Simulation summary

With MACE-MPA-0 (machine-learned potential), we obtain for monoclinic Sr₂ScTaO₆ (strontium scandium tantalum oxide) (C2/c) a volume of 13.5 Å³/atom.
With DFT-r2SCAN, we obtain for rock salt NaBr a volume of 26.0 Å³/atom. Experiment gives it a volume of 26.64 Å³/atom (diffraction).
With PET-OMat-S (machine-learned potential), we obtain for AgCrS2 (R3m) a volume of 18.5 Å³/atom. As measured, it has a volume of 17.93 Å³/atom (4 K, diffraction).
Calculations on tetragonal ScGa₂AlN₄ (scandium gallium aluminum nitride) (P-42m) with PET-MAD-S 1.6 (machine-learned potential) yield a volume of 11.9 Å³/atom.
With DFT-r2SCAN, we obtain for hexagonal N2 S1 Zr2 (P6₃/mmc) (ε_[1-100] = +1.5%, uniaxial) a volume of 14.7 Å³/atom. In experiments on unstrained N2 S1 Zr2 (P63/mmc), the volume is 14.47 Å³/atom (diffraction).
With GFN1-xTB (tight binding), we obtain for rhombohedral Ge2 Si3 (R3m) a volume of 22.8 Å³/atom.
Calculations on rhombohedral O8 Si3 Ti1 (R3m) (ε_[1-100] = -1.5%, uniaxial) with PET-OMat-S (machine-learned potential) yield a volume of 18.0 Å³/atom.
Calculations on cubic Co (Fd-3m) with DFT-PBEsol yield a volume of 11.0 Å³/atom. In experiments on Co (Fm-3m), the volume is 11.17 Å³/atom (diffraction).
With PET-OMat-S (machine-learned potential), we obtain for orthorhombic MnCrF₄ (manganese chromium fluoride) (Cmmm) a volume of 13.6 Å³/atom.
Calculations on cubic LaFeTe₃ (lanthanum iron telluride) (Pm-3m) with DFT (LDA) (remark: doubtful) yield a volume of 25.7 Å³/atom.
With WC, we obtain for hexagonal TaNbC₂ (tantalum niobium carbide) (P-6m2) ((0001) plane strained biaxially by +0.75%) a volume of 11.5 Å³/atom.
With DFT-PBE, we obtain for cubic NbP (niobium phosphide) (F-43m) a volume of 21.7 Å³/atom.